{"compound": "Ge2NPO", "space_group": "Cc", "system": "+3.6% biaxial strain in the (001) plane", "method": "PET-OMat-S (machine-learned potential)", "average volume per atom [Å³/atom]": 18.2}
{"compound": "Li3VO4", "space_group": "Pmn21", "method": "DFT (PBE)", "average volume per atom [Å³/atom]": 10.9, "experiment": "volume 10.65 Å³/atom (diffraction)"}
{"compound": "rhombohedral ordered Ga1.5Al0.5O3", "space_group": "R3, #146", "system": "under uniaxial strain of +1.2% in the [1-100] direction", "method": "DFT (PBEsol)", "average volume per atom [Å³/atom]": 9.5}
{"compound": "monoclinic LuTaO4 (lutetium tantalate)", "space_group": "P2/c, #13", "system": "-1.5% (001) biaxial strain", "method": "PET-OMAD-S (machine-learned potential)", "average volume per atom [Å³/atom]": 12.2, "experiment": "unstrained LuTaO4 (P2/c): volume 11.92 Å³/atom (diffraction)"}
{"compound": "HfTiNb2N4", "space_group": "P2/m", "system": "-0.5% uniaxial strain along [001]", "method": "PET-OMat-S (machine-learned potential)", "average volume per atom [Å³/atom]": 10.9}
{"compound": "tetragonal GaIn2As3", "space_group": "I-4m2, #119", "method": "PET-OMAD-S (machine-learned potential)", "average volume per atom [Å³/atom]": 26.3}
{"compound": "orthorhombic Fe2PbO4", "space_group": "Ama2, #40", "method": "MACE-MPA-0 (machine-learned potential)", "remark": "not the ground state", "average volume per atom [Å³/atom]": 16.7}
{"compound": "trigonal Hg2MgSeTe2", "space_group": "P3m1, #156", "method": "r2SCAN meta-GGA", "average volume per atom [Å³/atom]": 32.8}
{"compound": "Ge", "space_group": "Ia-3", "method": "DFT (PBEsol)", "average volume per atom [Å³/atom]": 20.9, "experiment": "Ge (Fd-3m): volume 22.64 Å³/atom (298 K, diffraction)"}
{"compound": "B2 MoTa", "system": "+1% (111) biaxial strain", "method": "SevenNet-l3i5 (machine-learned potential)", "average volume per atom [Å³/atom]": 17.1}
{"compound": "zinc-blende niobium mononitride", "space_group": "F-43m, #216", "method": "PW91", "average volume per atom [Å³/atom]": 13.5, "experiment": "NbN (Fm-3m): volume 10.50 Å³/atom (diffraction)"}
{"compound": "hexagonal Ga2Al2Cu7", "space_group": "P-6m2, #187", "system": "under uniaxial strain of +1% in the [1-100] direction", "method": "PET-MAD-S 1.6 (machine-learned potential)", "average volume per atom [Å³/atom]": 13.1}
{"compound": "orthorhombic ordered Sn0.5Ge0.5Se0.5Te0.5", "space_group": "Pmn21, #31", "method": "rev-vdW-DF2", "average volume per atom [Å³/atom]": 27.6}
{"compound": "InGa3As4", "space_group": "P3m1", "method": "DFT-LDA", "average volume per atom [Å³/atom]": 23.5}
{"compound": "PbMgS2", "space_group": "P-6m2", "method": "rVV10", "average volume per atom [Å³/atom]": 29.9}
{"compound": "tetragonal Co2GdGe2", "space_group": "I4/mmm, #139", "method": "DFT (PBE)", "average volume per atom [Å³/atom]": 16.1}